DFT results

rhombohedral LaScB2S6 (R-3) / AM05 / electron effective mass m* 1.02 m_0
monoclinic InAl5PAs5 (Cm) / DFT (r2SCAN) (remark: doubtful) / electron effective mass m* 0.32 m_0
tetragonal FeCoCdPb (P4mm) / DFT-PBEsol / heat of formation 0.52 eV/atom
TiV2NbO8 (Cmmm) / DFT (r2SCAN) (remark: doubtful: differences from other cells or methods may come from unequal k-meshes, smearings or other settings) / maximum local spin moment 1.142 μ_B
2H-aluminum nitride / RPBE+D4 (remark: without LO-TO splitting) / ω_max(Γ) 735 1/cm; vs lab value: AlN (F-43m): highest zone-centre phonon 646 cm⁻¹ (film, infrared spectroscopic ellipsometry)
orthorhombic SrPbAsI (Pmm2), pressure: 0.5 GPa / DFT (LDA) / cell volume per atom 41.8 A^3/atom
orthorhombic Ta2MoSi6 (Immm) / LAK / density of states within about 0.2 eV of the Fermi energy 0.247 states/eV per atom
monoclinic AlNbO4 (C2/m), -1.5% biaxial strain in the (001) plane / r2SCAN+rVV10 / E_strain 7.034 meV/atom / mean in-plane stress σ_∥ (positive = tensile) -6.506 GPa
hexagonal NbWCo6 (P-6m2), (0001) plane strained biaxially by +1.2% / r2SCAN+rVV10 / density of states within about 0.2 eV of the Fermi energy 0.904 states/eV per atom
tetragonal Fe2Co3Pd3 (P-4m2), at the lattice parameters of Fe2Co3Ni3 / RPBE / calculated band gap 0.00 eV
TiSnSe4, sheet / DFT-PBE / density of states within about 0.2 eV of the Fermi energy 0.202 states/eV per atom
rhombohedral VAl3O6 (R3) / DFT-PBEsol / length of lattice vector a 4.849 Å / lattice parameter c 13.19 Å / mass density 4.228 g/cm^3 / mean NN distance 1.877 Å